First-principles data

We ran MS1 on In3BN2P2 [No. 156] (-1.2% biaxial strain in the (0001) plane) and found that its cell volume per atom is 17 A^3/atom.
When ZrAuIn [P-42m] is calculated with DFT (r2SCAN), the cell volume per atom is 23 A^3/atom.
When GeSb4Se7 [No. 164] (+0.5% uniaxial strain along [1-100]) is calculated with rev-vdW-DF2, the cell volume per atom is 26 A^3/atom.
When CoPdAu2Sn4 [C2/m] (-2.4% biaxial strain in the (100) plane) is calculated with DFT (r2SCAN), the cell volume per atom is 20 A^3/atom.
We ran MACE-MPA-0+D3(BJ) (machine-learned potential) on Hg7Se6Te [No. 160] (at 0.5 GPa) and found that its cell volume per atom is 30 A^3/atom.
When Zr2Ru3CoSi2Ge [No. 38] is calculated with hybrid DFT (HSE06), the cell volume per atom is 15 A^3/atom.
In the lab, CClN (Pmmn) at ambient pressure shows a volume of 21.63 Å³/atom (diffraction). When CClN [I4mm] (at 1.5 GPa) is calculated with rVV10, the cell volume per atom is 20 A^3/atom.
We ran DFT (PBEsol) on Au4Ag [No. 87] and found that its cell volume per atom is 17 A^3/atom.